Calculated properties

At the r2SCAN level, Li4GeO4 (P-1) shows a density of 3.10 g/cm³, an energy above competing phases of 23 meV/atom and a cohesive energy of 4.52 eV/atom.
According to r2SCAN, CdLiP (R$\bar{3}$m, rhombohedral) has a formation energy of -0.54 eV per atom.
According to r2SCAN+rVV10, vacancy-ordered double perovskite HfRb$_{2}$I$_{6}$ has a net magnetic moment of 0.00 μB per atom.
At the r2SCANh level, Cd$_{2}$MgTeO$_{6}$ (R3, rhombohedral) shows a net magnetic moment of 0.00 μB per atom.
At the r2SCAN+rVV10 level, TlPO$_{3}$ (P$\bar{3}$1c, trigonal) shows a formation energy of -1.81 eV per atom.
At the r2SCAN level, CdZrO3 (Pnma) shows a shear modulus of 78 GPa and a Young's modulus of 205 GPa.
According to HSE06, SrMg2Sb2 (P-3m1) has a calculated least direct gap of 2.18 eV.
According to r2SCAN+U, rhombohedral FeF3 (R-3c) has a density of 3.66 g/cm³. Experimentally, it has a density of 3.52 g/cm³ (D0_12).
At the r2SCAN+U level, VRh$_{2}$CrO$_{6}$ (Pc, monoclinic) shows a volume of 10.2 Å³ per atom.
According to r2SCAN+rVV10, PbSO4 (I41/a) has a volume of 13.0 Å³ per atom.
At the r2SCAN level, Ir$_{5}$NiSc$_{2}$B (I4mm, tetragonal) shows a bulk modulus of 247 GPa.
According to PBE, MoK$_{2}$Cl$_{6}$ (Fm$\bar{3}$m, cubic) has a volume of 28.2 Å³ per atom. Experiment gives it a volume of 26.55 Å³/atom (diffraction).